Task: estimate the MACE-MPA-0 (machine-learned potential) result for MoN in No. 194 (ε_[0001] = -0.5%, uniaxial) (remark: without LO-TO splitting).
Answer: highest zone-center phonon frequency 627 cm-1

Task: estimate the PBEsol result for TiNb$_{5}$W$_{2}$Al$_{4}$ in No. 107 ([110]–[001] shear strain: +1.2%).
Answer: lowest optical phonon at the zone centre (negative if imaginary) 43.88 cm⁻¹

Q: What does rVV10 give for HfZrTiS6 in P3m1?
A: The lowest optical phonon at the zone centre (negative if imaginary) is -83.29 cm⁻¹.

Q: What does PBEsol give for Mg$_{4}$RhAg in No. 123 (P = 1.5 GPa)?
A: The computed band gap is 0.0 eV.

Task: estimate the GW (G0W0 from HSE06) result for Ag2PbGeCl6 in R3.
Answer: computed smallest direct gap 5.417 eV

Q: What does PET-OMat-S+D3(BJ) (machine-learned potential) give for BeZnSeTe in No. 25 (ε_[001] = +1%, uniaxial)?
A: The energy relative to the unstrained cell is 0.413 meV/atom and the uniaxial stress, positive in tension is 0.610 GPa.

Experiment gives AgAlSe2 (I-42d) a band gap of 2.55 eV (chalcopyrite).
Task: estimate the r²SCAN+D3(BJ) result for chalcopyrite AgAlSe2 in I-42d.
Answer: computed band gap 1.8 eV

Task: estimate the PBEsol result for Si$_{3}$C in No. 44 (biaxially strained by -3% in the (001) plane).
Answer: lowest optical phonon at the zone centre (negative if imaginary) 60.85 cm⁻¹

Task: estimate the r²SCAN result for Cu2GaBS4 in I-4 (remark: doubtful).
Answer: mean electron effective mass 0.38 m_e

Q: What does r²SCAN give for La$_{3}$LuS$_{4}$TeSe in No. 1 (remark: doubtful)?
A: The hole mass (harmonic mean over directions) is 1.217 m_e.

Q: What does r²SCAN+D3(BJ)-ATM give for MgZn$_{3}$Se$_{4}$ in No. 6?
A: The computed band gap is 2.2 eV.

Q: What does revTPSS give for W$_{2}$IrRh in No. 123?
A: The formation energy is -0.2 eV/atom.

Q: What does PBEsol give for CuGa$_{3}$Bi$_{2}$Se$_{2}$ in No. 115 (remark: without LO-TO splitting)?
A: The highest zone-center phonon frequency is 214 cm-1.

Q: What does SCAN+rVV10 give for TiNiCuAl in No. 216 (biaxially strained by +0.5% in the (001) plane)?
A: The volume is 13 Å³/atom.

Q: What does MACE-MPA-0 (machine-learned potential) give for InGaS$_{2}$Se in No. 8 (biaxially strained by +0.75% in the (001) plane)?
A: The volume is 27 Å³/atom.

Task: estimate the HSE06 result for Sr$_{2}$MnZnO$_{2}$S$_{2}$ in No. 8.
Answer: net magnetic moment 0.0 μB/atom

Task: estimate the PET-MAD-S 1.6+D3(BJ) (machine-learned potential) result for Al$_{2}$BP$_{2}$As in No. 156 (biaxially strained by -1% in the (10$\bar{1}$0) plane).
Answer: energy relative to the unstrained cell 2.556 meV/atom and mean in-plane stress, positive in tension -2.252 GPa

Q: What does DD-r²SCANH give for SnSiO$_{4}$ in No. 82 ((001) biaxial strain, ε$_{∥}$ = +4.5%, ε$_{⊥}$ = 0)?
A: The computed smallest direct gap is 7.947 eV.

Experiment gives Tl2Se (phase not stated) a density of 9.05 g/cm³ (298 K).
Task: estimate the r²SCAN result for Tl$_{2}$Se in No. 164.
Answer: lattice constant a 4.452 Å, lattice constant c 5.814 Å, density 8.115 g/cm³ and mean distance to the nearest neighbour 3.050 Å

Q: What does PET-MAD-S 1.6 (machine-learned potential) give for In$_{5}$P$_{2}$As$_{3}$ in No. 160?
A: The lowest optical phonon at the zone centre (negative if imaginary) is 32.17 cm⁻¹, the mean lattice thermal conductivity at 300 K is 25.28 W/(m K), the lattice thermal conductivity across the c axis at 300 K is 26.62 W/(m K), the lattice thermal conductivity along the c axis at 300 K is 22.61 W/(m K) and the mean lattice thermal conductivity at 300 K with a single isotope of each element is 25.33 W/(m K).

Task: estimate the PET-OMat-S (machine-learned potential) result for Cd$_{6}$S$_{5}$Te in No. 156.
Answer: volume 28 Å³/atom

Task: estimate the HSE06 result for LaYCN$_{2}$O$_{2}$ in No. 156.
Answer: lattice constant a 3.852 Å, lattice constant c 8.279 Å, density 4.681 g/cm³ and mean distance to the nearest neighbour 1.828 Å

Task: estimate the r²SCAN result for AuIn$_{2}$ in No. 225 (uniaxial ε_[111] = +1.6%, ε$_{⊥}$ = 0).
Answer: mean distance to the nearest neighbour 2.858 Å, shortest distance from Au to its first shell of neighbours 2.858 Å and longest distance from Au to its first shell of neighbours 2.875 Å

Q: What does HSE06 give for Co$_{3}$V$_{2}$O$_{8}$ in No. 2?
A: The net magnetic moment is 0.7 μB/atom.

Experiment gives unstrained NbAs (I41md) a volume of 17.39 Å³/atom (diffraction).
Q: What does rev-vdW-DF2 give for NbAs in I41md (+2.4% biaxial strain in the (100) plane)?
A: The volume is 18 Å³/atom.

Task: estimate the vdW-DF3-opt2 result for LiAgTe in No. 187.
Answer: formation energy -0.3 eV/atom

Q: What does PET-OMat-S (machine-learned potential) give for Li2Sr2PAs in P-6m2?
A: The shear modulus (Hill average) is 33.77 GPa, the Young's modulus (Hill average) is 79.54 GPa, the elastic constant C11 is 94.57 GPa, the elastic constant C12 is 18.57 GPa, the elastic constant C13 is 21.46 GPa and the elastic constant C33 is 63.36 GPa.

Q: What does r²SCAN give for Sr$_{2}$Sc$_{2}$O$_{5}$ in No. 12 (P = 2.5 GPa)?
A: The static dielectric constant is 15.

Task: estimate the SevenNet-l3i5 (machine-learned potential) result for LaTiBiO$_{6}$ in No. 149.
Answer: formation energy -2.3 eV/atom

Q: What does r²SCAN+rVV10 give for RuNiAgAl$_{2}$ in No. 107 (biaxially strained by +1.5% in the (001) plane)?
A: The volume is 14 Å³/atom.

Q: What does MACE-MPA-0+D3(BJ) (machine-learned potential) give for RbKCaSnO$_{4}$ in No. 10?
A: The transverse speed of sound in a polycrystal is 3.179 km/s and the elastic Debye temperature is 421.3 K.

Task: estimate the AM05 result for Zn$_{2}$VO$_{4}$ in No. 227.
Answer: net magnetic moment 0.1 μB/atom